Sr2CaRuO6 [I4/m], -2.4% biaxial strain in the (001) plane / r2SCAN / a-axis lattice constant: 5.543 Å / c lattice constant: 8.543 Å / theoretical density: 5.217 g cm⁻³ / mean distance to the closest neighbouring atom: 2.065 Å / shortest Ru–neighbor distance in the first coordination shell: 1.875 Å / maximum first-shell Ru–neighbour separation r_max: 1.977 Å
Sn2Cd5S7 [#12], at 2 GPa / r2SCAN / a-axis lattice constant: 12.25 Å / b-axis length: 5.595 Å / c lattice constant: 8.668 Å / theoretical density: 5.781 g cm⁻³ / mean distance to the closest neighbouring atom: 2.680 Å / average nearest-neighbor distance at the 6-coordinate Cd site: 2.736 Å
AgV3 [#221], at 2.5 GPa / r2SCAN / a-axis lattice constant: 3.836 Å / theoretical density: 7.666 g cm⁻³ / mean distance to the closest neighbouring atom: 2.713 Å / shortest V–neighbor distance in the first coordination shell: 2.713 Å / maximum first-shell V–neighbour separation r_max: 2.713 Å / dilatation ΔV/V: -1.343 %
Ca2MnI6 [R-3] / r2SCAN+rVV10 / a-axis lattice constant: 7.565 Å / c lattice constant: 20.79 Å / theoretical density: 4.334 g cm⁻³ / mean distance to the closest neighbouring atom: 2.979 Å
Mg2SrBaSi2 [#99] / r2SCAN / a-axis lattice constant: 4.592 Å / c lattice constant: 7.723 Å / theoretical density: 3.362 g cm⁻³ / mean distance to the closest neighbouring atom: 2.998 Å / shortest Si–neighbor distance in the first coordination shell: 2.795 Å / maximum first-shell Si–neighbour separation r_max: 2.811 Å
C4H6I2N2Zn [#63], at 8 GPa / HSE06+D3 / a-axis lattice constant: 7.719 Å / b-axis length: 9.763 Å / c lattice constant: 9.816 Å / theoretical density: 3.603 g cm⁻³ / mean distance to the closest neighbouring atom: 1.342 Å / shortest N–neighbor distance in the first coordination shell: 1.146 Å [measured: C4H6I2N2Zn (Cmcm): a = 8.705, b = 11.391, c = 10.512 Å (220 K, diffraction, on the paper's own axes)]
Mo4SeTe7 [#156] / r2SCAN+rVV10 / a-axis lattice constant: 3.516 Å / c lattice constant: 28.16 Å / theoretical density: 7.468 g cm⁻³ / mean distance to the closest neighbouring atom: 2.694 Å
Hf4TiSe5Te5 [P3m1], +1.5% uniaxial strain along [1-100] / r2SCAN+rVV10 / a-axis lattice constant: 3.857 Å / c lattice constant: 32.43 Å / theoretical density: 7.197 g cm⁻³ / mean distance to the closest neighbouring atom: 2.730 Å / shortest Se–neighbor distance in the first coordination shell: 2.568 Å / maximum first-shell Se–neighbour separation r_max: 2.698 Å
CuNiPdY3Si3 [#174] / r2SCAN / a-axis lattice constant: 6.937 Å / c lattice constant: 3.813 Å / theoretical density: 6.058 g cm⁻³ / mean distance to the closest neighbouring atom: 2.651 Å / shortest Pd–neighbor distance in the first coordination shell: 2.750 Å / maximum first-shell Pd–neighbour separation r_max: 2.851 Å
HgAgKS2 [#12] / HSE06 / a-axis lattice constant: 15.83 Å / b-axis length: 4.183 Å / c lattice constant: 8.881 Å / theoretical density: 4.876 g cm⁻³ / mean distance to the closest neighbouring atom: 2.618 Å / interaxial angle β in the conventional cell: 107.5 degrees
TaBaNO2 [#74] / HSE06 / a-axis lattice constant: 5.795 Å / b-axis length: 8.143 Å / c lattice constant: 5.823 Å / theoretical density: 8.806 g cm⁻³ / mean distance to the closest neighbouring atom: 2.204 Å
ZnPb2CdO4 [#44] / r2SCAN / a-axis lattice constant: 5.765 Å / b-axis length: 5.802 Å / c lattice constant: 9.101 Å / theoretical density: 7.159 g cm⁻³ / mean distance to the closest neighbouring atom: 2.125 Å / shortest Pb–neighbor distance in the first coordination shell: 2.316 Å
ScYLa2O6 [#14], +1.6% equibiaxial strain in (001) / HSE06 / a-axis lattice constant: 5.849 Å / b-axis length: 6.039 Å / c lattice constant: 10.06 Å / theoretical density: 5.832 g cm⁻³ / mean distance to the closest neighbouring atom: 2.196 Å / shortest Y–neighbor distance in the first coordination shell: 2.243 Å
AlCu2Ti [#194], -1.5% equibiaxial strain in (0001) / r2SCAN / a-axis lattice constant: 4.046 Å / c lattice constant: 7.665 Å / theoretical density: 6.171 g cm⁻³ / mean distance to the closest neighbouring atom: 2.476 Å / shortest Al–neighbor distance in the first coordination shell: 2.435 Å / maximum first-shell Al–neighbour separation r_max: 2.435 Å
Mg4SrO5 [#12], +1.5% equibiaxial strain in (001) / r2SCAN / a-axis lattice constant: 10.27 Å / b-axis length: 3.102 Å / c lattice constant: 7.989 Å / theoretical density: 3.873 g cm⁻³ / mean distance to the closest neighbouring atom: 2.101 Å / shortest Sr–neighbor distance in the first coordination shell: 2.432 Å
Sn4Si9C [#8], uniaxial strain ε = +0.8% along [001] / r2SCAN / a-axis lattice constant: 17.00 Å / b-axis length: 3.907 Å / c lattice constant: 9.889 Å / theoretical density: 4.023 g cm⁻³ / mean distance to the closest neighbouring atom: 2.307 Å / shortest C–neighbor distance in the first coordination shell: 1.935 Å